- InBNP [P3m1], (0001) in-plane biaxial strain of -2.4%: SCAN theoretical energy gap 0.00 eV
- Mg3ZnS4 [C2/m], -2.4% biaxial strain in the (010) plane: PBEsol mh* (harmonic average over directions) 0.629 m_e, E_strain 11.25 meV atom⁻¹, average in-plane stress (tensile positive) -4.460 GPa
- HfSiO₄ [F4̄3m]: MACE-MPA-0 (machine-learned potential) average volume per atom 23.4 Å3/atom [experiment: HfSiO4 (I41/amd): volume 10.73 Å³/atom (diffraction)]
- lutetium gallium oxide (LuGaO₃) [I4/mcm]: HSE06@PBE theoretical energy gap 5.31 eV
- CuSbBr₄ [P2/m]: PBE theoretical energy gap 0.79 eV
- InCu3O2 [R-3m], +3.6% biaxial strain in the (0001) plane, other dimensions held: r2SCAN theoretical energy gap 0.00 eV
- 3R-MoS2 [R3m]: GFN1-xTB (tight binding) (remark: doubtful: it relaxed to a cell whose proportions differ from the given one's by over 8%) average volume per atom 17.8 Å3/atom [experiment: volume 17.61 Å³/atom (diffraction)]
- Cu-Ga-Cd compound CuGaCd [Pmmm]: LDA formation energy 0.02 eV/atom
- potassium bismuth oxide (KBiO₂) [R3̄m]: PBEsol electron effective mass 0.34 m_e
- eta-Cu₂In [P6₃/mmc], under an applied pressure of 6 GPa: PBE N(E) within ~0.2 eV of EF 0.181 states/eV per atom
- zirconium titanium niobium nitride (ZrTiNbN₃) [Imm2], -2.25% [100] uniaxial strain: PBE average volume per atom 10.8 Å3/atom
- tin fluoride (SnF₂) [P4₂/mnm]: PET-OMat-S (machine-learned potential) relative energy E_rel (reference: P41212 structure) 77.18 meV atom⁻¹
- zinc-blende GaAs [F-43m], +1.5% shear strain between [110] and [001]: LDA lowest ω_opt(Γ) (< 0 if imaginary) 271.4 1/cm
- HfTiSiGe [Pmm2], under an applied pressure of 2 GPa: SCAN N(E) within ~0.2 eV of EF 0.461 states/eV per atom
- SrSnNbTiO₆ [F4̄3m]: PBE unit-cell parameter a 8.010 angstrom, crystallographic density Dx 5.727 g/cm3, average nearest-neighbor distance 2.162 angstrom, distance from niobium to the closest atom in its first coordination shell 2.014 angstrom, d_max from Nb to its first coordination shell 2.014 angstrom
- Ca₃SeTe₂ [P6̄m2]: PET-OMat-S (machine-learned potential) average volume per atom 31.0 Å3/atom